BaSc2F8 [Amm2, orthorhombic]
functional: r2SCAN meta-GGA
volume: 19 Å³ per atom

PtGe2 [Pa-3, cubic]
functional: DFT (PBE)
volume: 19 Å³ per atom
experiment: PtGe2 (Pnnm): volume = 17.39 Å³/atom (diffraction)

Zr5Ti9S28 [P2/m]
functional: r²SCAN+rVV10
volume: 21 Å³ per atom

Lu2NiPd [Pmma, orthorhombic]
functional: DFT (PBEsol)
volume: 18 Å³ per atom

YScS2 [R-3m, rhombohedral]
functional: r2SCAN meta-GGA
volume: 19 Å³ per atom

K3PdC2 [Pmmm, orthorhombic]
functional: DFT (PBEsol)
volume: 32 Å³ per atom

NaBa2MnH6 [Fm-3m, cubic]
functional: r2SCAN meta-GGA
volume: 14 Å³ per atom

Ge2SeSF4 [Imm2, orthorhombic]
functional: r²SCAN+D4
volume: 18 Å³ per atom

TeCl4 [P41212, tetragonal]
functional: r²SCAN+rVV10
volume: 31 Å³ per atom
experiment: TeCl4 (C2/c): volume = 30.23 Å³/atom (diffraction)

Sr2Nb2O7 [Cmc21]
functional: DFT-LDA
volume: 13 Å³ per atom
experiment: volume = 13.58 Å³/atom (diffraction)

LiMg2AlO4 [Cmmm]
functional: r2SCAN meta-GGA
volume: 9 Å³ per atom

CeMg2Si2-type BaPd2As2
functional: r2SCAN meta-GGA
volume: 22 Å³ per atom